Crystal	Space group	Theory	Bulk modulus [GPa]	expt.
WB4	#194	r2SCAN meta-GGA	306	WB4 (hexagonal hP10, P63/mmc): bulk modulus = 262.5 GPa (single crystal, 295 K, single-crystal X-ray diffraction under pressure to 54 GPa)